crystal & space group & case & theory & result & experimental value \\
\hline
InB3N2As2 & Imm2 & - & LDA & E_f 0.24 eV atom⁻¹ & - \\
Y4HfZrO10 & Amm2 & - & PBE & hole conductivity effective mass (directional harmonic mean) 1.683 m0 & - \\
L10 NiFe & P4/mmm & +3% biaxial strain in the (100) plane, other dimensions held & r2SCAN & magnetic moment 1.76 μ_B/atom & unstrained NiFe (alloy, Fm-3m): saturation moment per atom 1.64 μB (magnetic induction) \\
rhombohedral ordered AlP0.6As0.4 & R3m, no. 160 & - & PBE & E_f -0.56 eV atom⁻¹ & - \\